We ran r2SCAN meta-GGA on PbMgTeO6 in #163 and found that its Pb 6s orbital occupancy per atom is 0.9, its occupied Pb 6s band center relative to the valence band maximum is -7.17 eV, its Pb 6p orbital occupancy per atom is 0.9, its occupied Pb 6p band center relative to the valence band maximum is -3.90 eV, its Te 5s orbital occupancy per atom is 0.7 and its occupied Te 5s band center relative to the valence band maximum is -9.27 eV. As measured, VO (Fm-3m) has a volume of 8.74 Å³/atom (diffraction). When VO in Pmmn is calculated with r2SCAN+U, the V/N is 10 Å³/atom. We ran r2SCAN+rVV10 on InHF in #12 and found that its Bader partial charge averaged over In sites is 0.82 e, its Bader partial charge averaged over H sites is -0.01 e and its Bader partial charge averaged over F sites is -0.81 e. We ran r2SCAN+rVV10 on potassium cerium neptunium telluride (K3CeNp2Te6) in #12 and found that its shortest Np–Te distance is 3.17 Å, its shortest Ce–Te distance is 3.19 Å and its shortest K–Te distance is 3.49 Å.